DFT results

IrCuAl2 (space group P3m1) was studied in GGA-PBEsol, where its volume equals 14.1 Å³/atom.
Y3AlO6 (space group R3) was studied in SevenNet-l3i5+D3(BJ) (machine-learned potential) (remark: without LO-TO splitting), where its highest zone-center phonon equals 637 cm-1.
Mg2ZrTiO6 (space group P4/mmm) was studied in r2SCAN meta-GGA, where its volume equals 12.4 Å³/atom.
Within vdW-DF-cx, PbSc2B2S7 (space group R32) is found to have a calculated smallest direct gap of 2.168 eV.
Within GGA-PBE, RuPdIr2Ge4 (space group Pm) is found to have a volume of 16.0 Å³/atom.
Within PET-MAD-S 1.6 (machine-learned potential), In2AlN3 (space group I-4m2) is found to have an elastic constant C44 of 108.5 GPa, a Poisson's ratio (Hill average) of 0.292, a Vickers hardness (empirical estimate) of 11.62 GPa, a longitudinal speed of sound in a polycrystal of 6.584 km/s, a transverse speed of sound in a polycrystal of 3.566 km/s and an elastic Debye temperature of 495.6 K.
Within GGA-PBE, NaCu7O4 (space group C2/m) (+3% shear strain between [010] and [001]) is found to have an energy relative to the unstrained cell of 0.192 meV/atom and a shear stress of 0.173 GPa.
ordered Au3Sn0.5Ge0.5 (space group Pmm2) was studied in GGA-PBEsol, where its formation energy equals -0.02 eV/atom.
Within GGA-PBEsol, MgNi3O4 (space group R-3m) (+2.4% biaxial strain in the (11-20) plane, other dimensions held) (remark: doubtful) is found to have a calculated band gap of 0.69 eV.
Within WC, a 2D slab of ReSeTe is found to have a density of states within about 0.2 eV of the Fermi level of 0.871 states/eV per atom.
Within HSE06 hybrid DFT, ordered Cu2Cd0.5Zn0.5SnS4 (space group P-42m) (-0.5% biaxial strain in the (001) plane) is found to have a calculated smallest direct gap of 1.157 eV.
ordered Ni3Ga0.5Al0.5 (space group P4/mmm) (+1.5% biaxial strain in the (001) plane) was studied in GGA-PBEsol, where its volume equals 11.1 Å³/atom.
zirconium silicon sulfide (ZrSiS) (space group P4/nmm) was studied in MACE-MPA-0+D3(BJ) (machine-learned potential), where its volume equals 16.3 Å³/atom. Experimentally, ZrSiS (P4/nmm) has a volume of 16.95 Å³/atom (diffraction).
LaAu3SiAl (space group P2/m) (-4.5% uniaxial strain along [100]) was studied in r²SCAN+D4, where its density of states within about 0.2 eV of the Fermi level equals 0.351 states/eV per atom.
CoNiSi4 (space group R-3m) was studied in GGA-PBE, where its density of states within about 0.4 eV of the Fermi level equals 0.204 states/eV per atom.
Within AM05, ScPdZn (space group Cmcm) is found to have a density of states within about 0.2 eV of the Fermi level of 0.595 states/eV per atom.
Within GGA-PBE, a 2D slab of PbZnTe2 (-0.5% biaxial strain in its plane) (remark: without LO-TO splitting) is found to have a highest zone-center phonon of 200 cm-1.
Within GGA-PBEsol, TiMoCo4 (space group R-3m) is found to have a formation energy of -0.17 eV/atom.
Within GGA-PBEsol, TlAlTi2S6 (space group Pmm2) is found to have a volume of 24.1 Å³/atom.
NiAs-type chromium monotelluride (space group P6_3/mmc) was studied in GGA-PBEsol, where its volume equals 21.0 Å³/atom. In the lab, it shows a volume of 21.31 Å³/atom (diffraction).
AuInSe2 (space group P-4m2) was studied in DFT-LDA, where its formation energy equals -0.16 eV/atom.
Within PBE+D2, AlPN2 (space group P-6m2) (remark: doubtful) is found to have a mean Fermi velocity of 4.815 10⁵ m/s.
TiSi2-type RuAl2 was studied in GGA-PBE, where its shear modulus (Hill average) equals 103.4 GPa, its Young's modulus (Hill average) equals 257.5 GPa, its Poisson's ratio (Hill average) equals 0.245, its longitudinal speed of sound in a polycrystal equals 7.077 km/s, its transverse speed of sound in a polycrystal equals 4.114 km/s and its elastic Debye temperature equals 563.3 K. Experimentally, RuAl2 (Fddd) has a Debye temperature of 520 K (orthorhombic TiSi2 type, ceramic, from elastic constants, ultrasonic pulse echo).
Within r2SCAN meta-GGA, ScBiFe2O6 (space group R3) (spins ferromagnetic) is found to have a density of states within about 0.2 eV of the Fermi level of 0.419 states/eV per atom, a spin polarisation near the Fermi level of -100 % and a largest spin moment on one atom of 3.902 μB.
Within r2SCAN meta-GGA, rock salt gallium arsenide is found to have a density of states within about 0.2 eV of the Fermi level of 0.530 states/eV per atom, a mean Fermi velocity of 9.249 10⁵ m/s and an energy relative to the zinc blende structure of 418.3 meV/atom.
Within GGA-PBE, Pb3Hf2TiO9 (space group P4/mmm) is found to have an electron effective mass of 0.80 m_e.
Within r2SCAN meta-GGA, AgIn (space group P-6m2) (+2.25% uniaxial strain along [11-20]) (remark: without LO-TO splitting) is found to have a highest zone-center phonon of 148 cm-1.
Within PET-OMat-S (machine-learned potential), HfCoIrSi2 (space group Cmme) is found to have a formation energy of -0.80 eV/atom.
Cd2GeSiO6 (space group R3) (+2.4% uniaxial strain along [0001]) was studied in PET-OMat-S (machine-learned potential), where its energy relative to the unstrained cell equals 3.648 meV/atom and its uniaxial stress, positive in tension equals 4.302 GPa.
Within GGA-PBE, kappa-phase Hf9Mo4Co is found to have a largest spin moment on one atom of 0.000 μB.
ordered In0.75Al0.25As (space group Pmm2) (on the lattice of In3AlP4) was studied in GGA-PBE, where its hole mass (harmonic mean over directions) equals 0.105 m_e.
Hf4Zr3Mn (space group Pmm2) (+1.12% shear strain between [001] and [010]) was studied in BLYP, where its density of states within about 0.2 eV of the Fermi level equals 1.004 states/eV per atom, its spin polarisation near the Fermi level equals 6.86 % and its largest spin moment on one atom equals 3.289 μB.